First-principles data

GGA-PBE run on pilsenite (Bi₄Te₃), biaxially strained by -1.5% in the (0001) plane finished: volume = 35.6 Å³ per atom [measured: unstrained Bi4Te3 (R-3m): volume = 34.22 Å³/atom (diffraction)]
PET-OMAD-S (machine-learned potential) run on TaNbN₂ (space group Pm) finished: energy of formation = -1.36 eV per atom
SevenNet-l3i5 (machine-learned potential) run on KAsF₆ (space group R3̄) finished: volume = 18.3 Å³ per atom [measured: KAsF6 (R-3m): volume = 14.11 Å³/atom (diffraction)]
GGA-PBEsol run on TlPbI3 (space group Cmcm) finished: theoretical smallest direct gap = 1.951 eV [measured: band gap = 2.25 eV (single crystal)]